First-principles data

| crystal | symmetry | system | method | remark | atomic volume [Å³/atom] | expt. |
|---|---|---|---|---|---|---|
| HfV2H4 | I41/a | -1.5% biaxial strain in the (001) plane | PET-OMat-S (machine-learned potential) | - | 8.1 | - |
| orthorhombic Ni2MoTiSi2 | Pmc21 | - | SevenNet-0 (machine-learned potential) | - | 13.0 | - |
| CsCl-type ZnTi | - | Pmma before structural optimization | DFT-PBE | - | 15.6 | - |
| orthorhombic CoCdF4 | Cmmm | - | PBEsol+U | - | 13.3 | - |
| trigonal Sn3Ag2 | P-3m1 | - | PET-OMat-S (machine-learned potential) | doubtful: it relaxed to a cell whose proportions differ from the given one's by over 8% | 25.1 | - |
| SiGe5P8 | Pm | - | PET-OMat-S (machine-learned potential) | - | 23.3 | - |
| tetragonal SnHfPb2O6 | P4/mmm | - | revTPSS | - | 13.8 | - |
| rhombohedral copper antimony disulphide | R3m | at 4 GPa | SevenNet-0 (machine-learned potential) | - | 21.3 | CuSbS2 (Pnma) at ambient pressure: volume = 20.69 Å³/atom (diffraction) |
| pyrochlore La2Ti2O7 | Fd-3m | +1% uniaxial strain along [110] | CHGNet 0.3.0 (machine-learned potential) | - | 13.1 | unstrained La2Ti2O7 (P21): volume = 12.65 Å³/atom (diffraction) |
| rhombohedral ZnCdO2 | R-3m | - | DFT-PBE | - | 11.9 | - |
| hcp Mg | P63/mmc | - | SCAN | - | 22.5 | volume = 23.24 Å³/atom (diffraction) |
| hexagonal molybdenum monophosphide | - | at 2.5 GPa | DFT-PBE | - | 14.4 | MoP (P-6m2) at ambient pressure: volume = 14.35 Å³/atom (diffraction) |
| 4H-elemental silicon | P63/mmc | - | GFN1-xTB (tight binding) | - | 22.0 | Si (Fd-3m): volume = 20.02 Å³/atom (298 K, diffraction) |
| tetragonal FeNaKF4 | I4mm | uniaxial [001] strain of -2% | DFT-PBEsol | - | 14.6 | - |
| fluorite-type Ga2Pt | Fm-3m | biaxially strained by +1.6% in the (001) plane | SevenNet-0 (machine-learned potential) | - | 18.0 | unstrained Ga2Pt (Fm-3m): volume = 17.21 Å³/atom (diffraction) |
| rocksalt yttrium monophosphide | Fm-3m | - | PET-OMAD-S (machine-learned potential) | - | 22.0 | volume = 22.57 Å³/atom (diffraction) |
| rhombohedral calcium nitride bromide | R-3m | biaxially strained by +2.25% in the (0001) plane | SevenNet-0 (machine-learned potential) | - | 21.5 | - |
| monoclinic SnSi11 | Cm | biaxially strained by +3% in the (001) plane | DFT-PBEsol | - | 21.8 | - |
| orthorhombic NbFePb2O6 | Pmm2 | magnetic moments reversed on every other (001) plane | DFT-PBEsol | - | 12.7 | - |
| hexagonal NbHfB4 | P6/mmm | - | WC | - | 9.5 | - |
| tetragonal Zr2Pb3Se7 | I4/mmm | - | PET-OMAD-S (machine-learned potential) | - | 27.5 | - |
| trigonal NbSi2C3 | P3m1 | biaxially strained by -3.6% in the (11-20) plane | DFT (LDA) | - | 10.9 | - |
| tetragonal Pd2SrAsGe | I4mm | - | PET-MAD-S 1.6 (machine-learned potential) | - | 19.9 | - |
| zincblende indium(III) nitride | - | - | LAK | - | 16.2 | InN (P63mc): volume = 15.39 Å³/atom (diffraction) |
| Ga4AlBN6 | P3m1 | - | DFT-PBEsol | - | 10.3 | - |
| B4NPSb2 | R3m | at 1 GPa | DFT-PBEsol | - | 13.3 | - |
| tetragonal antimony oxysulfide | P4/nmm | - | PBE+D3(BJ) | - | 19.6 | Sb2OS2 (P-1): volume = 21.36 Å³/atom (diffraction) |
| 1T-tungsten disulphide | - | at 0.5 GPa | GFN1-xTB (tight binding) | - | 16.1 | WS2 (R3m) at ambient pressure: volume = 17.74 Å³/atom (diffraction) |
| trigonal Co2Ir | P-3m1 | - | DFT-PBEsol | - | 11.9 | - |
| tetragonal SnMnCrO6 | P42nm | - | PBE+U | - | 10.8 | - |
| In3AlN4 | Cm | - | DFT-PBEsol | - | 14.1 | - |
| tetragonal InAl3N4 | I4/mmm | - | DFT-r2SCAN | - | 9.5 | - |